First-principles data

We ran PET-OMat-S (machine-learned potential) on orthorhombic CdHg₂STe₂ [Imm2] and found that its min. optical phonon freq. at Γ (imag. as negative) is 15.46 1/cm.

We ran hybrid DFT (HSE06) on tetragonal HoAu₂Si₂ [I4/mmm] and found that its density of states N(E) averaged over approximately E_F ± 0.2 eV is 0.195 states/eV per atom, its DOS spin polarization near E_F is 2.07 % and its maximum spin magnetic moment on a single atom is 4.032 μ_B.

When Mg2AgGaS4 [Fmm2] is calculated with hybrid DFT (HSE06), the strong-absorption onset (α = 10 μm⁻¹) is 4.427 eV, the reflectance at 589 nm is 14.03 %, the index of refraction n for 589 nm light is 2.198, the optical extinction coefficient at a wavelength of 589 nm is 0.000, the index of refraction n for 193 nm light is 2.652 and the optical extinction coefficient at a wavelength of 193 nm is 0.931.

When a neutral W-site vacancy (V_W) in rhombohedral MgZn₂WO₆ [R3] (40-atom cell) is calculated with r²SCAN+D3(BJ)-ATM, the M_tot per cell is 6 μ_B and the maximum spin magnetic moment on a single atom is 0.796 μ_B.

We ran DFT (PBEsol) on P substituting for O (site 1 of 3) in Ag2BiO3 [Pnn2] (1 in 12) and found that its calculated widest band gap in the vicinity of the Fermi level is 0.835 eV and its calculated ε(lowest unoccupied) − ε(highest occupied) is 0.000 eV. Experiment gives Ag2BiO3 (Pnn2) an optical gap of 1.25 eV (roughly, at an unstated temperature, by spectroscopic ellipsometry, on a polycrystal).

We ran DFT (PBEsol) on a neutral Co-on-Ni antisite (Co_Ni) (site 1 of 2) in tetragonal CoNi₂CuAl₄ [P4mm] (32-atom cell, from the pure elements) and found that its formation energy is 0.16 eV.

When a neutral Hg-on-Cd antisite (Hg_Cd) (site 2 of 5) in triclinic MgCd₅HgTe₇ [P1] (28-atom cell) is calculated with GW (G₀W₀@r²SCAN), the calculated widest band gap in the vicinity of the Fermi level is 1.335 eV and the calculated ε(lowest unoccupied) − ε(highest occupied) is 1.335 eV.

When tetragonal NbNiAl₂(110) [P4/mmm] (10.1 Å film) is calculated with DFT (r2SCAN), the workfunction is 4.39 eV.

We ran r²SCAN+SOC on a 2D slab of Ga₂TeS and found that its IP is 5.63 eV.

When Zr on the Ca site (Zr_Ca) (site 1 of 3) in tetragonal SrCa₃Mg₄ [P4/mmm] (8.33% Zr) is calculated with DFT (r2SCAN), the density of states N(E) averaged over approximately E_F ± 0.4 eV is 0.805 states/eV per atom.

We ran BLYP+U on O substituting for F (5-fold site) in Fr2CuF5 [P4/mmm] (20% O) (remark: doubtful) and found that its density of states N(E) averaged over approximately E_F ± 0.4 eV is 0.323 states/eV per atom, its DOS spin polarization near E_F is -82.65 % and its M_tot per cell is 3 μ_B.

When a neutral Au-site vacancy (V_Au) in rhombohedral Ba₂AuO₂I [R3̄m] (24-atom cell, from the pure elements) is calculated with DFT-LDA (remark: doubtful: it includes the strain energy of another functional's geometry), the formation energy is 1.98 eV.

We ran HISS on the (100) surface of In5N2P2Sb [I-4m2] (7.8 Å film) and found that its density of states N(E) averaged over approximately E_F ± 0.2 eV is 0.093 states/eV per atom.

When monoclinic lithium azide (LiN₃) [C2/m] is calculated with DFT (r2SCAN), the effective mass of electrons is 1.38 mₑ.

We ran r²SCAN+D3(BJ) on a 2D slab of monoclinic TiSn₃S₈ [P2/m] (2 layers) and found that its effective mass of electrons is 0.46 mₑ.

We ran hybrid DFT (HSE06) on Au on the Hg site (Au_Hg) (site 1 of 3) in monoclinic BeHg₅Te₆ [Cm] (1 in 15) and found that its ΔE_sub is 0.89 eV.

We ran hybrid DFT (HSE06) on monoclinic InAlTe₃ [Cc] (remark: doubtful) and found that its hole eff. mass (directional harmonic avg.) is 0.453 mₑ.

When Sn on the Nb site (Sn_Nb) in orthorhombic TiTa₄NbC₆ [Pmm2] (1 in 4) is calculated with DFT (r2SCAN), the ΔE_sub is 5.64 eV.

When Mg on the Ti site (Mg_Ti) (site 1 of 2) in tetragonal titanium trialuminide (TiAl₃) [I4/mmm] (25% Mg) is calculated with DFT (r2SCAN), the density of states N(E) averaged over approximately E_F ± 0.4 eV is 0.408 states/eV per atom.

We ran hybrid DFT (HSE06) on Cd substituting for Na (site 1 of 2) in Na2ZnO2 [P21/c] (1 in 16) and found that its calculated widest band gap in the vicinity of the Fermi level is 2.433 eV and its calculated ε(lowest unoccupied) − ε(highest occupied) is 0.000 eV.

When C on the B site (C_B) in tetragonal dimanganese boride (Mn₂B) [I4/mcm] (1 in 8) is calculated with DFT (r2SCAN), the ΔE_sub is 1.67 eV.

We ran PET-OMat-S (machine-learned potential) on hexagonal MnNiSn(112̄0) [P6₃/mmc] (6.5 Å film) and found that its surface energy per unit area is 1.15 J m⁻².

When tetragonal Ca₄InSnGe₄ [P4/m] is calculated with hybrid DFT (HSE06), the calculated band gap is 0.00 eV.

We ran DFT (PBEsol) on tetragonal ZnIn₈(110) [I4/mmm] (14.0 Å film) and found that its average nearest-neighbor distance ⟨d_NN⟩ is 3.160 Å, its slab thickness d between the centres of the outermost atoms is 11.49 Å and its shortest interatomic contact is 3.123 Å.